Formula & Symmetry & System & Theory & Remark & Result & expt. \\
\hline
LiInPb$_{2}$O$_{6}$ & R3, #146 & mercury incorporated on the indium sublattice, 1 in 4 & DFT (PBEsol) & doubtful & calculated widest gap in the density of states around E$_{F}$ 0.289 eV & - \\
Ga4BP4Sb & R3m & (11-20) surface, 7.6 Å film & HISS & doubtful: this k-mesh is coarse for a metal & ionization energy 5.3 eV & - \\
VCr$_{2}$ & I4/mmm, #139 & (001) surface, 12.9 Å film & DFT (PBEsol) & - & net spin moment 0.4 Bohr magnetons per atom & - \\
RbCl2F & Cm & S substituting for F, 1 in 9 & r²SCAN0 & doubtful & calculated widest gap in the density of states around E$_{F}$ 2.527 eV & - \\
MnPt3Cu & Cmcm & (001) surface, 3.9 Å film & r2SCAN meta-GGA & not the ground state & surface energy per unit area 2.1 J/m^2 & - \\
LaPtAs & P6$_{3}$/mmc, #194 & silver incorporated on the platinum sublattice, 1 in 8 & MS-PBEl & doubtful: it includes the strain energy of another functional's geometry & ΔE$_{sub}$ 1.4 eV & - \\
ScIr2Ga4 & R-3m & - & DFT-LDA & doubtful: it includes the strain energy of another functional's geometry & formation energy per atom -0.6 eV atom⁻¹ & - \\
rhombohedral chromium(III) chloride & - & - & r²SCAN+rVV10 & - & m$_{h}$* (harmonic average over directions) 2.767 m₀; maximum site-projected spin moment 2.955 μB & ordered moment 2.86 μB (for Cr, at 5.5 K, by neutron diffraction, on a single crystal) \\
Sc$_{3}$IrO$_{6}$ & R$\bar{3}$, #148 & neutral vacancy on the iridium sublattice (site 2 of 2), 40-atom cell, from the pure elements & DFT-LDA & doubtful: it includes the strain energy of another functional's geometry & E$_{f}$ 1.3 eV & - \\
filled skutterudite CeRu4P12 & - & - & ωB97X & - & calculated widest gap in the density of states around E$_{F}$ 4.536 eV; calculated HOMO-LUMO gap 4.536 eV & optical gap 0.2 eV (filled skutterudite, optical) \\
ScAg$_{4}$ & I4/m, #87 & - & r²SCAN+SOC & - & calculated energy band gap 0.0 eV & - \\
MgHg$_{2}$SSe$_{2}$ & Cmc2$_{1}$, #36 & indium incorporated on the mercury sublattice, 1 in 12 & r2SCAN meta-GGA & - & ΔE$_{sub}$ -0.4 eV & - \\